Formula; Symmetry; System; Theory; Remark; Result; experimental value
Zr2CN; P4/mmm; chlorine at the carbon position, substitution level 1/8; PBEsol; -; substitutional energy 1.29 eV; -
InZnScO4; R3m; (11-20) surface plane, 8.5 Å slab; LDA; -; valence band maximum below the vacuum level 5.72 eV; -
TaGe2; Fddd; -; PBEsol; -; density of states within about 0.2 eV of the Fermi energy 0.398 states/eV per atom; -
VAlC2; P63mc; -; PBEsol+U; -; "theoretical largest eigenvalue gap in the neighborhood of the Fermi level 0.637 eV; theoretical gap between the highest occupied and lowest unoccupied levels 0.637 eV"; -
nickel disilicide; Fm-3m; (111) surface plane, 6.3 Å slab; SevenNet-0 (machine-learned potential); -; γ_surf 0.82 J m⁻²; -
Cu3Ni2; Immm; (001) surface plane, 18.6 Å slab; PBEsol; -; "average nearest-neighbor distance ⟨dNN⟩ 2.462 Å; height difference between the highest and lowest nuclei in the film 17.30 Å; shortest interatomic distance 2.433 Å"; -
Janus SnSSe; P3m1; sheet, 4 layers; r²SCAN+D3(BJ); doubtful; valence band maximum below the vacuum level 5.80 eV; -
Zn2MgO3; P63mc; neutral zinc vacancy (site 1 of 2), periodic cell with 36 atoms; r2SCAN; -; "theoretical largest eigenvalue gap in the neighborhood of the Fermi level 1.738 eV; theoretical gap between the highest occupied and lowest unoccupied levels 0.000 eV"; Zn2MgO3 (alloy, P63mc): band gap 3.99 eV (film, optical transmission)
cubic silicon nitride; -; indium at the silicon position (6-fold site), substitution level 1/12; PBE; -; "cell length a 7.933 Å; ⟨dNN⟩ (dopant site, 6-fold coordination) 2.119 Å; relative change in volume per atom 4.796 %"; -
ordered Sn0.25Si0.125Ge0.625; Ima2; -; PET-OMat-S (machine-learned potential); -; enthalpy of mixing ΔH_mix from the Amm2 end members Sn3Ge5 and Si3Ge5 27.82 meV/atom; -
Al2In2P3As; P1; +0.5% biaxial strain in the (001) plane, indexed on the ordered cell; PBE; -; "theoretical largest eigenvalue gap in the neighborhood of the Fermi level 1.480 eV; theoretical gap between the highest occupied and lowest unoccupied levels 1.480 eV"; -
GaInNAs; P3m1; -; PET-MAD-S 1.6 (machine-learned potential); -; "elastic constant C44 30.35 GPa; VRH Poisson's ratio 0.376; Vickers hardness HV from an empirical formula 3.205 GPa; vL (polycrystal) 4.222 km s⁻¹; polycrystalline shear wave velocity 1.884 km s⁻¹; Debye temperature from elastic constants 237.2 K"; -
Si2CGe; Pmm2; neutral native germanium interstitial, 32 atoms per supercell, pure elements as reference; PET-OMat-S (machine-learned potential); -; formation energy E_f 1.35 eV; -
Al3As2Bi; I-4m2; -; PBE; -; atomic volume 26.8 Å³/atom; -
GeBi3SbTe7; P3m1; neutral interstitial oxygen atom, 36 atoms per supercell, pure elements as reference; rVV10; -; formation energy E_f -0.62 eV; -
AlGaO3; R-3; (11-20) surface plane, 4.9 Å slab; PBEsol; -; "average nearest-neighbor distance ⟨dNN⟩ 1.836 Å; height difference between the highest and lowest nuclei in the film 4.229 Å; shortest interatomic distance 1.755 Å"; -
Lu2Si3N4O3; P-421m; (100) surface plane, 11.4 Å slab; HSE06@PBE; -; CBM depth below vacuum 2.89 eV; -
AlCuLi2As2; R3m; (11-20) surface plane, 8.3 Å slab; PW91; doubtful: it includes the strain energy of another functional's geometry; γ_surf 0.46 J m⁻²; -
PbSnTe2; P4/mmm; (110) surface, 9.6 Å film; SCAN; -; valence band maximum below the vacuum level 4.20 eV; -
ordered W0.5Mo0.5Te2; Cm; two-dimensional (2D) nanosheet, 1 ML; BLYP; -; valence band maximum below the vacuum level 4.48 eV; -
MgS2; R-3m; (11-20) surface plane, 9.8 Å slab; rVV10; -; CBM depth below vacuum 4.00 eV; -
Co2NiSi6; P-3m1; Li substituting for Ni, 1 in 4; MACE-MPA-0 (machine-learned potential); -; substitutional energy 2.70 eV; -
FeLiSSe; P3m1; (11-20) surface plane, 8.8 Å slab; LDA; doubtful; density of states within about 0.2 eV of the Fermi energy 0.740 states/eV per atom; -
Cd3Sc; P63/mmc; -; r2SCAN; -; "cell length a 6.351 Å; cell parameter along the c axis 4.843 Å"; a = 6.33 Å (Ni3Sn type)